Formula, Symmetry, Theory, Remark, Calculated band gap [eV], experimental value
Br6Ga2Sr, "Pnma, #62", DD-r2SCANH with spin-orbit coupling, -, 5.64, -
BPS4, "I222, #23", HSE06 hybrid DFT, -, 2.96, "BPS4 (alloy, Ibam): band gap = 3.3 eV (UV-vis-NIR spectroscopy)"
AlDyO4Sr, "I4mm, #107", HSE06 hybrid DFT, 4f levels left out, 5.32, -
B5Ru2W, "P-6m2, #187", B3LYP, -, 0.00, -
O6TeTl2W, "R3m, #160", DD-r2SCANH with spin-orbit coupling, -, 3.76, -
Sr3SnBr4F4, P4mm, HSE06 hybrid DFT, -, 3.86, -
YHfTaO6, C2/c, HSE06 hybrid DFT, -, 4.75, -
BiFO, "Pnma, #62", G0W0 with spin-orbit coupling, -, 4.49, BiFO (P4/nmm): band gap = 3.64 eV (optical gap)
Hf2PtS2Se4, "C2/m, #12", HSE06 hybrid DFT, -, 1.44, -
LaAcAl2O6, Fm-3m, HSE06 hybrid DFT, -, 5.18, -
H6Mg2Ru, "R-3, #148", HSE06 hybrid DFT, -, 4.57, -
F6FeLi3, "R3, #146", PBE+U, -, 3.27, -
Nb4NiSiSn2, "I4/mcm, #140", r2SCAN meta-GGA, -, 0.00, -
Ba3AsN, P63/m, r2SCAN+rVV10, -, 1.28, -
B2O3-II, -, DD-r2SCANH, -, 12.79, B2O3 (phase not stated): band gap = 9.0 eV
CsCu2RbSe2, "P21/m, #11", HSE06 hybrid DFT, -, 2.62, -
HO3V, "Cc, #9", r2SCAN+D4, -, 2.60, -
NbO6Ra2Y, "Fm-3m, #225", GW (G0W0@r2SCAN), -, 4.85, -
Bi2InLiTe4, "R-3m, #166", HSE06 hybrid DFT, -, 0.49, -
BaLi6Zn2, "P4/mmm, #123", DFT (PBEsol), -, 0.00, -
Na2PtO2, Immm, HSE06 hybrid DFT, -, 3.08, -
BaCuGa3, "I4mm, #107", r2SCAN meta-GGA, -, 0.00, -
BaINSr, "R-3m, #166", HSE06 hybrid DFT, -, 1.96, -
SrCaCu2, P-6m2, r2SCAN+rVV10, -, 0.00, -
Ga2SSe, "P63mc, #186", HSE06 hybrid DFT, -, 2.05, -
Cs2HgI4, "P21/m, #11", HSE06 with spin-orbit coupling, -, 2.62, -
NNbO3Ti, "P-1, #2", DD-r2SCANH with spin-orbit coupling, -, 2.99, -
MgInCl3, Pnma, r2SCAN+rVV10, -, 2.25, -
Li2O6TeTi, "Pnn2, #34", HSE06 hybrid DFT, -, 4.23, band gap = 3.67 eV
LuHfIr2, Fm-3m, DFT (PBEsol), -, 0.00, -
YMg3Al5Si3N12, P1, HSE06 hybrid DFT, -, 5.05, -
AsOYZn, "P4/nmm, #129", HSE06 hybrid DFT, -, 1.80, band gap = 1.9 eV (optical)